DFT results

| crystal | symmetry | case | expt. | functional | remark | calculated band gap [eV] |
|---|---|---|---|---|---|---|
| Ru7Rh | Cmm2 | - | - | LDA | - | 0.00 |
| rhombohedral Sr3Bi2Se4Te2 | R-3m | same cell size and shape as Sr3Bi2S4Te2 | - | HISS | - | 1.34 |
| LiCuC2 | P4/mmm | - | - | HSE06 | doubtful | 1.23 |
| monoclinic FeGa2S4 (iron thiogallate) | C2/m | - | - | HSE06 | doubtful: a missing or small moment may come from starting with too little spin, or none | 2.32 |
| Ta3Ti2W | Cmmm | - | - | PBEsol | - | 0.00 |
| As4Se3O4 | Amm2 | - | - | r2SCAN+D3(BJ) | - | 0.00 |
| trigonal In2AlNP2 | P3m1 | - | - | HSE06 | - | 0.00 |
| hexagonal TiTe2 (titanium ditelluride) | P6_3mc | - | TiTe2 (P-3m1): band gap = 0 eV (metallic, no gap) | HSE06+D3(BJ) | - | 0.00 |
| cubic Cr3IrN | Pm-3m | - | - | HSE06 | - | 0.00 |
| orthorhombic Al2BP3 | Imm2 | (001)-plane biaxial strain: +0.75% | - | DD-r2SCANH | - | 1.66 |
| Ca2AuZn2 | Immm | - | - | PBEsol | - | 0.00 |
| Hf2ZrS4Se2 | Cm | - | - | LDA | - | 0.38 |
| trigonal Hf2CrN | P-3m1 | - | - | PBEsol+SOC | - | 0.00 |
| trigonal LiTl2GaF6 | P-3m1 | - | - | WC | - | 4.70 |
| orthorhombic SrCuO2 | Cmmm | - | SrCuO2 (Cmcm): optical gap = 1.42 eV (roughly, for light polarised along the Cu–O chains, at 300 K, by optical absorption and photoreflectance, on a single crystal) | r2SCAN+D3(BJ)-ATM | - | 0.00 |
| hexagonal lithium peroxide | P6_3/mmc | (10-10)-plane biaxial strain: -0.8% | unstrained LiO (P63/mmc): optical gap = 3.0 eV (powder, 295 K, UV/Vis diffuse reflectance) | HSE06 | - | 4.27 |
| orthorhombic TaSb2 (tantalum diantimonide) | Immm | - | TaSb2 (C2/m): band gap = 0 eV (a metal, no gap) | LDA | - | 0.00 |
| orthorhombic GaB4As4Sb | Imm2 | same cell size and shape as GaB4P4Sb | - | optB88-vdW | - | 0.00 |
| tetragonal K4InI5 | I4/m | - | - | SCAN0 | - | 4.30 |
| hexagonal SrCu2 | P6/mmm | - | - | r2SCAN | - | 0.00 |
| hexagonal LaAlGe (lanthanum aluminum germanide) | P6/mmm | - | LaAlGe (body-centred tetragonal, LaPtSi type, I41md): band gap = 0 eV (metallic, no gap) | BLYP | - | 0.00 |
| trigonal Cd4SSeTe2 | P3m1 | - | - | LDA | doubtful: the gap is so narrow that the bands may be crossed or inverted | 0.03 |
| tetragonal Hf3Nb5Ru4 | I4/mmm | - | - | HISS | - | 0.00 |
| orthorhombic Ga4PAsSb2 | Amm2 | - | - | r2SCANh | - | 0.81 |
| Ga2S2Se | Cc | - | - | Hartree-Fock | - | 9.17 |
| K4InI4Br | Cm | - | - | HSE06 | - | 3.40 |
| monoclinic CsAuO2 | C2/m | - | - | HSE06 | - | 2.74 |
| Sr6CuN | C2/m | on the lattice of Sr6AuN | - | MS-B86bl | - | 0.00 |
| tetragonal BeOsPb | I4mm | - | - | N12 | - | 0.00 |
| baddeleyite (zirconia) | - | - | band gap = 5.5 eV | DD-r2SCANH | - | 5.94 |
| tetragonal MgSnO2 | I4mm | (100)-plane biaxial strain: -0.5% | - | MS2 | - | 2.12 |
| tetragonal Sc2ZnAl | P4/mmm | (110) in-plane biaxial strain of +3%, no out-of-plane cell relaxation | - | HSEsol | - | 0.00 |